1. SrMgMnN2 in P-3m1: r2SCAN meta-GGA average volume per atom 14 Å3/atom
2. NaYMgSe3 in R3m: r2SCAN+rVV10 average volume per atom 26 Å3/atom
3. PaBeSi in P6_3/mmc: r2SCAN meta-GGA average volume per atom 17 Å3/atom
4. MnGaO2(OH)·H2O in Pc: r2SCAN+U+rVV10 average volume per atom 10 Å3/atom
5. BaZnAsH in P3m1: DFT (PBE) average volume per atom 21 Å3/atom
6. Ge2SiO6 in P4_2/mnm: r2SCAN+rVV10 average volume per atom 9 Å3/atom
7. Rb2Nb3Cl9 in C2/m: r2SCAN+rVV10 average volume per atom 26 Å3/atom
8. KCoCl3 in Pnma: r2SCAN+U+rVV10 average volume per atom 23 Å3/atom
9. AgInS2 in R32: DFT (PBE) average volume per atom 31 Å3/atom [lab value: AgInS2 (R-3m): volume 19.76 Å³/atom (diffraction)]
10. ScCrO4 in I4_1/a: r2SCAN meta-GGA average volume per atom 10 Å3/atom
11. CsCuPdF5 in Imma: r2SCAN meta-GGA average volume per atom 17 Å3/atom
12. lithium indium molybdate in C2/c: r2SCANh average volume per atom 11 Å3/atom [lab value: volume 11.33 Å³/atom (diffraction)]
13. bismuth selenide in C2/m: HSE06+D3 average volume per atom 28 Å3/atom [lab value: Bi2Se3 (R-3m): volume 28.38 Å³/atom (diffraction)]
14. Hf3TiTe2 in C2/m: DFT (PBEsol) average volume per atom 22 Å3/atom
15. BaYCuS3 in Cmcm: r2SCANh average volume per atom 23 Å3/atom
16. Li2AgBiI6 in C2: r2SCAN+rVV10 average volume per atom 36 Å3/atom
17. irarsite (IrAsS) in P2_13: r2SCAN meta-GGA average volume per atom 16 Å3/atom
18. HfTa3O6 in R-3: DFT (PBE) average volume per atom 14 Å3/atom
19. KBeAs in P6_3/mmc: DFT (PBE) average volume per atom 23 Å3/atom
20. Ta3Ni in Pm-3n: DFT (PBE) average volume per atom 17 Å3/atom
21. CaCuAs in P6_3/mmc: r2SCAN meta-GGA average volume per atom 20 Å3/atom
22. KFeTiO4 in Pc: r2SCAN+U average volume per atom 18 Å3/atom
23. Mn2VF6 in P42/m: r2SCAN+U average volume per atom 20 Å3/atom
24. ZrOsB in Pmma: r2SCAN meta-GGA average volume per atom 13 Å3/atom
25. BaBi2O6 in P-31m: r2SCANh average volume per atom 17 Å3/atom
26. Mg2NiH4 in C2/m: r2SCAN meta-GGA average volume per atom 9 Å3/atom [lab value: volume 9.81 Å³/atom (diffraction)]
27. LiLaSi in I4_1md: r2SCAN meta-GGA average volume per atom 23 Å3/atom
28. ZnBeSe2 in I-42d: r2SCAN meta-GGA average volume per atom 20 Å3/atom
29. Prussian blue analogue CdPd(CN)6: r2SCAN meta-GGA average volume per atom 24 Å3/atom
30. KHgZn in Pnma: r2SCAN meta-GGA average volume per atom 27 Å3/atom
31. Ta2NbS6 in P6_3/mcm: DFT (PBE) average volume per atom 23 Å3/atom
32. CH9P2O2N in P1: r2SCAN+D4 average volume per atom 11 Å3/atom